DFT results

PBEsol+DMFT run on intermetallic CrIrCoSn [#216] finished: largest lasting moment of a d shell in the paramagnet = 3.497 μB, largest instantaneous moment of a d shell = 3.726 μB
RPA@PBEsol run on V6AlSn [Pm-3] (remark: doubtful: it includes the strain energy of another functional's geometry) finished: formation energy = -0.1 eV/atom
HSE06+D3(BJ) run on hexagonal Sb2Te [P-3m1], +3% shear strain between [11-20] and [1-100] finished: calculated band gap = 0.0 eV
GGA-PBEsol run on TlSbSe2 [#166] finished: elastic constant C44 = 33.75 GPa, Poisson's ratio (Hill average) = 0.271, longitudinal speed of sound in a polycrystal = 3.233 km/s, transverse speed of sound in a polycrystal = 1.812 km/s, elastic Debye temperature = 198.9 K
rev-vdW-DF2 run on C2N2Se2 [P212121] finished: volume = 20 Å³/atom [observed: volume = 21.17 Å³/atom (125 K, diffraction)]
MGGAC run on MnWN2 (manganese tungsten nitride) [#194] finished: density of states within about 0.2 eV of the Fermi level = 0.504 states/eV per atom, largest spin moment on one atom = 3.331 μB
PET-OMat-S (machine-learned potential) run on H2V2O5 [C2/m], +2.4% biaxial strain in the (001) plane finished: volume = 10 Å³/atom
GGA-PBEsol run on ThCr2Si2-type BaPd2As2 [#139], external pressure of 3 GPa finished: change in volume = -3.419 %
vdW-DF3-opt2 run on L10 AuCu [#123], [110] axis strained uniaxially by +1.6% finished: density of states within about 0.2 eV of the Fermi level = 0.300 states/eV per atom, energy relative to the unstrained cell = 0.207 meV/atom, uniaxial stress, positive in tension = -0.178 GPa
HSE run on Zr2Mo3WO16 (zirconium molybdenum tungsten oxide) [#1], -1% biaxial strain parallel to (001) finished: calculated smallest direct gap = 4.471 eV
HSE06+D3 run on HI3 [P21/m], at 1.5 GPa finished: longest distance from I to its first shell of neighbours = 3.036 Å, change in volume = -20.09 %
GGA-PBEsol run on intermetallic HfTiAg [#107] finished: bulk modulus = 125 GPa
HSE run on Ca3Ag2Sn2As4 (calcium silver tin arsenide) [#164] (remark: doubtful: it includes the strain energy of another functional's geometry) finished: formation energy = -0.7 eV/atom
r2SCAN+D3(BJ) run on C8H8Br4 [#14] (remark: doubtful) finished: electron effective mass = 2.38 m_e
GGA-PBEsol run on intermetallic Nb3Mo2Cu2 [#160], external pressure of 4.5 GPa finished: volume = 15 Å³/atom
r²SCAN run on Mn2CrSiS6 [#146] finished: magnetic moment = 1.2 μB/atom
r²SCAN run on IrSi [P63/mmc] finished: density of states within about 0.2 eV of the Fermi level = 0.329 states/eV per atom, mean Fermi velocity = 8.909 10⁵ m/s, shear modulus (Hill average) = 86.73 GPa, Young's modulus (Hill average) = 231.5 GPa, elastic constant C11 = 289.3 GPa, elastic constant C12 = 207.8 GPa
ωB97X run on C12H4I4Se2S4 [#2], external pressure of 2 GPa finished: calculated band gap = 3.6 eV
PET-OMat-S (machine-learned potential) run on intermetallic Fe4Co2PtNi3 [#38] finished: bulk modulus = 155 GPa
r²SCAN run on Na2AgAsS4 [I-4] finished: hole mass (harmonic mean over directions) = 1.247 m_e
DFT-LDA run on C6H6N2O2Se [#2] finished: hole mass (harmonic mean over directions) = 3.097 m_e
DFT-LDA run on HfTi2VO8 [C222] finished: density of states within about 0.4 eV of the Fermi level = 0.343 states/eV per atom, spin polarisation near the Fermi level = 80.22 %, largest spin moment on one atom = 0.708 μB
PET-OMAD-S (machine-learned potential) run on α-plumbic oxide, [001] axis strained uniaxially by -0.8% finished: energy relative to the unstrained cell = 0.325 meV/atom, uniaxial stress, positive in tension = -0.947 GPa
r²SCAN run on intermetallic SrNiSn3 [#107] finished: formation energy = -0.4 eV/atom